Simulation summary

C₄HClN₂S₂ (space group P2₁/c) was studied in HSEsol, where its calculated bandgap equals 2.34 eV.

Experiment gives Sb2OS2 (P-1) a volume of 22.01 Å³/atom (diffraction). Within MACE-MPA-0+D3(BJ) (machine-learned potential), antimony oxysulfide (space group C2/m) is found to have a volume per atom of 21.3 A^3/atom.

Within DFT-r2SCAN, V₅CoSi₂ (space group P4̄m2) is found to have a formation energy of -0.49 eV atom⁻¹.

Within MACE-MPA-0 (machine-learned potential), Lu2Pd3ZnSi4 (space group P-4m2) (remark: without LO-TO splitting) is found to have a highest phonon wavenumber at q = 0 (without LO–TO splitting) of 362 cm⁻¹.